Computed values

- Si2CN4 in Pc, iron replacing silicon, 1 out of 8: LDA (remark: doubtful) calculated widest gap near the Fermi level 2.363 eV
- Cd4MgSeTe4 in Cm: M06-HF calculated widest gap near the Fermi level 6.767 eV, calculated gap between filled and empty levels 6.767 eV
- PbClBr in Pnma, Sn substituting for Pb, 1 in 8: HISS calculated widest gap near the Fermi level 4.250 eV, calculated gap between filled and empty levels 4.250 eV
- HgCd4SSe4 in Imm2, neutral native selenium interstitial, 30-site supercell: TM calculated widest gap near the Fermi level 0.521 eV, calculated gap between filled and empty levels 0.521 eV
- Si in P2221, neutral monovacancy (site 3 of 7), 72-site supercell: HSE06 calculated widest gap near the Fermi level 0.532 eV, calculated gap between filled and empty levels 0.532 eV [experimental value: undoped Si (diamond cubic, Fd-3m): band gap = 1.1 eV]
- Ag3NO3Se in R3c, tin replacing nitrogen, 1 out of 4: HSE06 calculated widest gap near the Fermi level 0.888 eV, calculated gap between filled and empty levels 0.000 eV
- PbCd2Te3 in Pmn21: HSE06 calculated widest gap near the Fermi level 1.774 eV, calculated gap between filled and empty levels 1.774 eV
- VNbTa2O10 in Amm2, neutral native vanadium interstitial, 28-site supercell: DD-r2SCANH calculated widest gap near the Fermi level 3.701 eV, calculated gap between filled and empty levels 3.701 eV, net spin moment of the cell 5 μB, largest spin moment on one atom 1.586 μB
- NiSr2TeO6 in I4/m: HSEsol (remark: not the ground state) calculated widest gap near the Fermi level 3.512 eV, calculated gap between filled and empty levels 3.512 eV, largest spin moment on one atom 1.739 μB [experimental value: NiSr2TeO6 (C2/m): band gap = 3.97 eV (powder, diffuse reflectance)]
- Ga2SrSe2Te2 in Cccm, neutral antisite strontium on the tellurium sublattice, 28-site supercell: r2SCAN calculated widest gap near the Fermi level 0.377 eV, calculated gap between filled and empty levels 0.345 eV
- wolframite-type NbScO4, zinc replacing scandium, 1 out of 8: r2SCAN calculated widest gap near the Fermi level 3.933 eV, calculated gap between filled and empty levels 0.000 eV [experimental value: undoped NbScO4 (monoclinic wolframite-type, P2/c): band gap = 4.8 eV (powder, UV-vis diffuse reflectance)]
- LiCd2AlSe4 in I-4, Pb substituting for Al, 1 in 5: HSE06 calculated widest gap near the Fermi level 1.020 eV, calculated gap between filled and empty levels 0.548 eV, net spin moment of the cell 1 μB, largest spin moment on one atom 0.139 μB